| formula | symmetry | case | theory | result | observed |
|---|---|---|---|---|---|
| Eu2O2(SO4) | C2/c | - | BLYP | average volume per atom 13.3 A^3/atom | volume = 12.36 Å³/atom (diffraction) |
| orthorhombic ClO₃PbV | #62 | - | vdW-DF3-opt2 | average volume per atom 15.8 A^3/atom | - |
| dolerophanite (copper(II) oxysulfate) | - | - | BEEF-vdW, with its ensemble's spread | E_form -0.89 eV per atom | formation enthalpy = -223.8 kcal/mol (single crystal, 298 K) |
| rock-salt calcium monotelluride | #225 | - | r2SCAN+D3 | bulk elastic modulus 42 GPa | bulk modulus = 41.8 GPa (high-pressure X-ray diffraction) |
| cubic Co₂Sc | #227 | - | PBE | Sc spin moment 0.24 μB; Co spin moment 1.12 μB | - |
| monoclinic AgIn₃K₂Se₆ | #15 | - | BEEF-vdW | unit-cell parameter a 12.008 angstrom; lattice constant b 11.987 angstrom; c lattice constant 21.881 angstrom; ∠(a, c) 98.30 degrees | - |
| SnNb2O6 | C2/c | - | HSE06+D3 | unit-cell parameter a 16.960 angstrom; lattice constant b 4.841 angstrom; c lattice constant 5.519 angstrom; ∠(a, c) 91.01 degrees | SnNb2O6 (C2/c): a = 17.12 Å (film, 20 nm, X-ray diffraction, on the paper's own axes) |
| rock-salt samarium(II) telluride | - | valence configuration includes 4f | PBEsol+U | bulk elastic modulus 37 GPa | bulk modulus = 40 GPa |